{"formula": "LaYSi2O7", "sg": "C2/c", "case": "C2 order with 33% unlike pairs", "xc": "HSE06", "calculated band gap [eV]": 6.4}
{"formula": "Fe2Mg4NbRh8Zr", "sg": "I4/mmm", "xc": "PET-OMat-S (machine-learned potential)", "C44 [GPa]": 80.06, "ν (Hill average)": 0.313, "vL (polycrystal) [km/s]": 5.443, "aggregate shear-wave velocity VS [km/s]": 2.839, "elastic-constant Debye temperature TD [K]": 382.7}
{"formula": "Au2MgY", "sg": "P6_3/mmc", "xc": "SOGGA11", "mean atomic volume [A^3/atom]": 21}
{"formula": "B6NP5", "sg": "Pmm2", "xc": "HSE06", "first-shell B bond distance (max.) [Å]": 1.960}
{"formula": "C8H4N2", "sg": "P21/c", "xc": "HSE06+BSE", "binding energy of the lowest Q = 0 exciton [eV]": 1.460, "lowest optically allowed excitonic transition energy [eV]": 2.888, "refractive index at λ = 589 nm from the Bethe–Salpeter equation": 1.935}
{"formula": "GaNiPdSiSr", "sg": "Pma2", "xc": "AM05", "remark": "doubtful: it includes the strain energy of another functional's geometry", "heat of formation [eV atom⁻¹]": -0.6}
{"formula": "Fe5In", "sg": "Cmmm", "xc": "mBEEF", "DOS spin polarization near EF [%]": -40.77, "maximum site-projected spin moment [Bohr magnetons]": 2.836}
{"formula": "TaV2Ni6Hg3", "sg": "Cmmm", "xc": "PBEsol", "DOS near EF (about ±0.4 eV) [states/eV per atom]": 0.953, "G_VRH [GPa]": 55.46, "polycrystalline Young's modulus (Hill) [GPa]": 150.1, "ν (Hill average)": 0.353, "vL (polycrystal) [km/s]": 4.432, "aggregate shear-wave velocity VS [km/s]": 2.114}
{"formula": "CoV11", "sg": "Immm", "case": "+2.4% uniaxial strain along [001]", "xc": "PET-OMat-S (machine-learned potential)", "mean atomic volume [A^3/atom]": 13}
{"formula": "Au5Cu", "sg": "C2/m", "xc": "PBEsol", "mean atomic volume [A^3/atom]": 16}
{"formula": "GeSi5Sn6", "sg": "P3m1", "xc": "PBEsol", "remark": "doubtful: it includes the strain energy of another functional's geometry", "heat of formation [eV atom⁻¹]": 0.1}
{"formula": "Ca6Al2O", "sg": "Fm-3m", "case": "on the lattice of Ca6In2O", "xc": "SevenNet-l3i5 (machine-learned potential)", "vL (polycrystal) [km/s]": 4.638, "aggregate shear-wave velocity VS [km/s]": 2.615, "elastic-constant Debye temperature TD [K]": 287.2}
{"formula": "IrNiZn6", "sg": "Pmm2", "xc": "MACE-MPA-0 (machine-learned potential)", "frequency of the lowest Γ-point optical mode (negative values denote imaginary frequencies) [cm-1]": 72.80}
{"formula": "L12 Cu3Pd", "sg": "Pm-3m", "xc": "PBEsol", "DOS near EF (about ±0.2 eV) [states/eV per atom]": 0.385, "average electron speed at the Fermi level [10⁵ m/s]": 6.893}
{"formula": "As3Fe5Sb", "sg": "Imm2", "case": "+6.75% shear strain between [001] and [100]", "xc": "PET-OMat-S (machine-learned potential)", "energy difference ΔE with respect to the unstrained lattice [meV/atom]": 13.73, "τ_shear [GPa]": 4.505}
{"formula": "C4F6", "sg": "R-3m", "xc": "PBEsol+D3(BJ)", "remark": "doubtful: it includes the strain energy of another functional's geometry", "heat of formation [eV atom⁻¹]": -1.1}
{"formula": "Ag4AuCuNb2Te8", "sg": "I-4m2", "xc": "PET-OMat-S (machine-learned potential)", "remark": "without LO-TO splitting", "highest-frequency Γ mode without LO–TO splitting [cm-1]": 240}
{"formula": "Mn4Co2GaSi", "sg": "P-4m2", "case": "+2.4% biaxial strain in the (001) plane, other dimensions held", "xc": "MS-PBEl", "remark": "doubtful", "magnetization M [μB per atom]": 0.6}
{"formula": "Ca3SiO", "sg": "Imma", "case": "-2% uniaxial strain along [100]", "xc": "PBEsol", "energy difference ΔE with respect to the unstrained lattice [meV/atom]": 3.400, "tension-positive uniaxial stress [GPa]": -2.610}
{"formula": "B2 NiAl", "sg": "Pm-3m", "experimental value": "volume 11.96 Å³/atom (diffraction)", "xc": "PBEsol", "mean atomic volume [A^3/atom]": 12}
{"formula": "H6InLiRb2", "sg": "Fm-3m", "xc": "PBEsol", "bulk modulus B0 [GPa]": 28}
{"formula": "Co2Hf4NiPd", "sg": "Pmm2", "xc": "PBEsol", "DOS near EF (about ±0.4 eV) [states/eV per atom]": 0.717}
{"formula": "CoSi2Ti2", "sg": "P4/mbm", "xc": "optB88-vdW", "heat of formation [eV atom⁻¹]": -0.7}
{"formula": "Cu5Sc", "sg": "F-43m", "xc": "r2SCAN+SOC", "heat of formation [eV atom⁻¹]": -0.2}
{"formula": "HfO6SnZn2", "sg": "R3", "xc": "LDA", "electron effective mass m* [m_0]": 0.29}
{"formula": "Bi2S2Se", "sg": "Pnnm", "xc": "LDA", "remark": "doubtful", "reciprocal of the direction-averaged inverse hole effective mass [m_0]": 0.214}
{"formula": "WMo2Se6", "sg": "P-6m2", "case": "-3% biaxial strain in the (0001) plane", "xc": "HSE06+D3", "lattice parameter a [Å]": 3.166, "c-axis lattice parameter [Å]": 20.48, "crystallographic density Dx [g/cm³]": 7.937, "⟨dNN⟩ [Å]": 2.491, "distance from tungsten to the closest atom in its first coordination shell [Å]": 2.497, "first-shell W bond distance (max.) [Å]": 2.497}
{"formula": "CrO6Pb2W", "sg": "Fm-3m", "case": "-1.6% uniaxial strain along [110]", "xc": "HSE06", "magnetization M [μB per atom]": 0.2}
{"formula": "BiMn2Na3O6", "sg": "C2", "xc": "WC", "magnetization M [μB per atom]": 0.0}
{"formula": "Ag3BrI2", "sg": "Imm2", "xc": "HSE06", "calculated minimum direct energy gap [eV]": 2.387}
{"formula": "La2LuO6Y", "sg": "Pm", "xc": "PBEsol", "mean atomic volume [A^3/atom]": 14}
{"formula": "MoFe2Ge", "sg": "Ama2", "xc": "r2SCAN", "magnetization M [μB per atom]": 1.3}